First-principles data

Q: What does r2SCAN+SOC give for SnS2 (space group P2_1)?
A: The volume is 30 Å3/atom.

Q: What does DFT-PBEsol give for SrIrO6I (space group P312)?
A: The lowest q = 0 optical phonon frequency ν_opt (minus sign if imaginary) is 121.1 1/cm.

Q: What does DFT-PBEsol give for PbZnSnS3 (space group P3m1) (remark: doubtful: the cell is unstable against strain in DFT)?
A: The single-crystal elastic constant C11 is 4.83 GPa, the single-crystal elastic constant C12 is 111.2 GPa, the single-crystal elastic constant C13 is 20.94 GPa, the single-crystal elastic constant C33 is 27.49 GPa and the single-crystal elastic constant C44 is -61.25 GPa.

Q: What does DFT-r2SCAN give for Cs2SrZn2S4 (space group C2/m)?
A: The heat of formation is -1.5 eV per atom.

Q: What does DFT (LDA) give for TiPt2Cu (space group I4/mmm)?
A: The heat of formation is -0.8 eV per atom.

Task: estimate the PBE0 result for Cu2O (space group Pn-3m).
Answer: calculated band gap E_g 2.8 eV
When Cu2O (Pn-3m) is measured, the band gap is 2.0 eV (bulk).

Q: What does AM05 give for La2Cu3Ge (space group Pmm2)?
A: The volume is 21 Å3/atom.

Task: estimate the DFT-HSE06 result for CuO (space group P4_2/mmc).
Answer: volume 11 Å3/atom
In the lab, CuO (C2/c) shows a volume of 10.13 Å³/atom (diffraction).

Q: What does PET-OMAD-S (machine-learned potential) give for In3GaAsPSb2 (space group Cm) (-1% biaxial strain in the (001) plane) (remark: without LO-TO splitting)?
A: The highest optical phonon frequency at Γ is 332 1/cm.

Task: estimate the DFT-r2SCAN result for Sr2TiSnO6 (space group C2/m).
Answer: volume 13 Å3/atom

Task: estimate the vdW-DF result for Ga4NPAs2 (space group Amm2) (remark: doubtful: it includes the strain energy of another functional's geometry).
Answer: heat of formation -0.2 eV per atom

Task: estimate the DFT-r2SCAN result for Sn3SiGe4 (space group Amm2).
Answer: heat of formation 0.1 eV per atom

Task: estimate the DFT-r2SCAN result for InGa5P5Sb (space group P3m1) (biaxially strained by +2.4% in the (0001) plane, cell otherwise fixed).
Answer: elastic strain energy 14.13 meV per atom and ⟨σ_∥⟩ (tension positive) 3.965 GPa

Task: estimate the TPSSh result for Sr2ScNbO6 (space group R-3).
Answer: calculated band gap E_g 4.1 eV

Task: estimate the r2SCAN+SOC result for LaCu2Ga3 (space group P6/mmm) ((10-10)-plane biaxial strain: -0.8%).
Answer: near-Fermi-level density of states (DOS, window half-width ≈ 0.2 eV) 0.285 states/eV per atom, elastic strain energy 1.247 meV per atom and ⟨σ_∥⟩ (tension positive) -1.410 GPa

Task: estimate the DD-RSH-CAM result for RbKLi2Se2 (space group P4mm) (biaxially strained by +3% in the (110) plane, cell otherwise fixed).
Answer: calculated band gap E_g 4.1 eV

Task: estimate the r2SCAN+SOC result for BaIn2Te4 (space group I422).
Answer: volume 39 Å3/atom

Q: What does r2SCAN+SOC give for ZnTl2SnSb4 (space group I-42m)?
A: The near-Fermi-level density of states (DOS, window half-width ≈ 0.2 eV) is 0.044 states/eV per atom.

Q: What does RPA@r2SCAN give for CaMgSe2 (space group R-3m)?
A: The heat of formation is -1.9 eV per atom.

Task: estimate the DFT-r2SCAN result for FrCs2K3Br6 (space group C2/m).
Answer: low-frequency dielectric constant 5

Q: What does HISS give for MnHfBr6 (space group R-3)?
A: The net magnetization is 0.0 μ_B/atom.

Q: What does DFT-r2SCAN give for Cu4As (space group I4/m) (+2.4% uniaxial strain along [110], other dimensions held)?
A: The lowest q = 0 optical phonon frequency ν_opt (minus sign if imaginary) is 101.6 1/cm.

Q: What does DFT-PBEsol give for BaSrSn (space group F-43m) (remark: doubtful: the gap is so narrow that the bands may be inverted)?
A: The directionally averaged hole effective mass (harmonic mean) is 0.481 m_e.

Task: estimate the DFT (LDA) result for Fe3CuNi2Ge2 (space group Fmmm) (remark: doubtful: it includes the strain energy of another functional's geometry).
Answer: heat of formation -0.1 eV per atom

Task: estimate the PET-MAD-S 1.6 (machine-learned potential) result for ScSbV2O8 (space group P2).
Answer: lowest q = 0 optical phonon frequency ν_opt (minus sign if imaginary) 23.54 1/cm

Q: What does GW (G0W0@r2SCAN) give for SbRhF6 (space group R-3)?
A: The calculated minimum vertical band gap is 3.762 eV.

Task: estimate the DFT-r2SCAN result for SrIn2O4 (space group C2).
Answer: mass density 5.884 g/cm3, average nearest-neighbor distance 2.148 Å, a-axis length 9.975 Å, unit cell dimension b 5.608 Å, c 7.702 Å and lattice angle β of the conventional cell 92.77 deg

Q: What does DFT (LDA) give for Li2GeSe3 (space group Imm2) ((001)-plane biaxial strain: +2%)?
A: The calculated band gap E_g is 0.5 eV.

Task: estimate the DFT-PBEsol result for CuInAl3GaO8 (space group R3m) ((0001)-plane biaxial strain: -1%).
Answer: volume 10 Å3/atom

Task: estimate the DFT (LDA) result for AuIn3P2Se2 (space group P-4m2).
Answer: volume 26 Å3/atom

Q: What does DFT-PBEsol give for Ga2Si2O7 (space group C2/m) (remark: without LO-TO splitting)?
A: The highest optical phonon frequency at Γ is 1192 1/cm.

Q: What does DD-r2SCANH give for CuAu-ordered GaAlAs2 (space group P-4m2)?
A: The calculated band gap E_g is 1.9 eV.